{"formula": "(NH4)3LiSn4F12", "sg": "P1", "xc": "HSEsol", "V/N [Å³/atom]": 12.4}
{"formula": "Na3LiSi3B9", "sg": "R-3m", "xc": "r2SCAN+rVV10", "V/N [Å³/atom]": 12.6}
{"formula": "Sc2TaAlC2", "sg": "P63/mmc", "xc": "DFT (r2SCAN)", "V/N [Å³/atom]": 14.8}
{"formula": "Cs6Cu12ScTi2Mo2ReTe8Se12S4", "sg": "Pm", "xc": "DFT (r2SCAN)", "V/N [Å³/atom]": 29.1}
{"formula": "ZrPtGe", "sg": "P-62m", "xc": "DFT (r2SCAN)", "V/N [Å³/atom]": 17.2, "expt.": "ZrPtGe (Pnma): volume 16.91 Å³/atom (295 K, diffraction)"}
{"formula": "Si8O17", "sg": "Cmm2", "xc": "DFT (r2SCAN)", "V/N [Å³/atom]": 18.0}
{"formula": "antiperovskite Ni3ZnC", "xc": "DFT (r2SCAN)", "V/N [Å³/atom]": 10.4}
{"formula": "Hf5O9S", "sg": "P-1", "xc": "DFT (r2SCAN)", "V/N [Å³/atom]": 12.0}
{"formula": "Mg9CdZn10O20", "sg": "Pm", "xc": "r2SCAN+rVV10", "V/N [Å³/atom]": 11.9}
{"formula": "Sc2W7", "sg": "I4/mmm", "case": "no spin", "xc": "r2SCAN+rVV10", "V/N [Å³/atom]": 16.8}
{"formula": "Ti3W3Re3Pd", "sg": "P4/mmm", "xc": "DFT (r2SCAN)", "V/N [Å³/atom]": 15.4}
{"formula": "Au2Ti4N3", "sg": "P-3m1", "xc": "DFT (r2SCAN)", "V/N [Å³/atom]": 12.1}
{"formula": "K3RaSrBi3S8", "sg": "R-3m", "xc": "r2SCAN+rVV10", "V/N [Å³/atom]": 28.0}
{"formula": "Zr11Rh4B25", "sg": "P-3m1", "xc": "DFT (r2SCAN)", "V/N [Å³/atom]": 10.4}
{"formula": "Ru3GaGe2", "sg": "P-3m1", "xc": "DFT (r2SCAN)", "V/N [Å³/atom]": 13.5}
{"formula": "La2CdAs4", "sg": "Cm", "xc": "DFT (r2SCAN)", "V/N [Å³/atom]": 25.6}